| Compound | Symmetry | System | Theory | Theoretical min. direct gap [eV] | measured |
|---|---|---|---|---|---|
| tetragonal Ca2 N2 Zn1 | I4/mmm | - | PBE | 0.979 | smallest direct gap = 1.9 eV (crystalline Ca2 N2 Zn1, powder) |
| O3-NaRhO₂ | - | +3% (0001) biaxial strain, out-of-plane dimension fixed | SCAN | 2.019 | unstrained NaRhO2 (R-3m): band gap = 1.8 eV (298 K, UV-vis diffuse reflectance) |